Calculated properties

Q: What does r2SCAN give for the (111) surface of Sc2SbO [Pmmn]?
A: The work function is 3.68 eV.

Q: What does r2SCAN+rVV10 give for the (021) facet of ScGe3 [Cmcm]?
A: The work function is 4.79 eV.

Task: estimate the r2SCAN result for the (011) facet of ScCoAl [Cmcm].
Answer: work function 3.35 eV

Q: What does r2SCAN give for the (110) facet of Ag5Cd8 [I-43m]?
A: The work function is 4.30 eV.

Q: What does r2SCAN give for the (100) facet of monoclinic SrIrO3?
A: The work function is 4.58 eV.
As measured, SrIrO3 (orthorhombic perovskite, Pnma) has a work function of 5.3 eV (film, XPS secondary electron cut-off).

Q: What does r2SCAN+D4 give for the (0001) facet of Y4As3 [R-3m]?
A: The work function is 3.30 eV.

Task: estimate the r2SCAN result for the (10-11) facet of ZrFe6Ge6 [P6/mmm].
Answer: work function 4.60 eV

Task: estimate the r2SCAN result for the (113) facet of Co8Ni3 [C2/m].
Answer: work function 4.99 eV

Task: estimate the r2SCAN result for the (210) facet of B20 PtAl.
Answer: work function 4.64 eV

Task: estimate the r2SCAN result for the (02-21) surface of Hf2CuAl3 [R-3m].
Answer: work function 4.08 eV

Task: estimate the r2SCAN+rVV10 result for the (10-12) surface of YIr2Si [P63/mmc].
Answer: work function 3.87 eV

Q: What does r2SCAN give for the (110) facet of TiRuGa [I4mm]?
A: The work function is 4.58 eV.

Task: estimate the r2SCAN result for the (302) surface of SrPt2As2 [P21/c].
Answer: work function 3.82 eV

Task: estimate the r2SCAN result for the (010) facet of Sm3Co2Ge3 [Cmcm].
Answer: work function 2.66 eV

Task: estimate the r2SCAN result for the (112) facet of Pt5TlSi [P4/mmm].
Answer: work function 5.01 eV

Q: What does r2SCAN+rVV10 give for the (211) facet of Sc2IrAg [Fm-3m]?
A: The work function is 3.58 eV.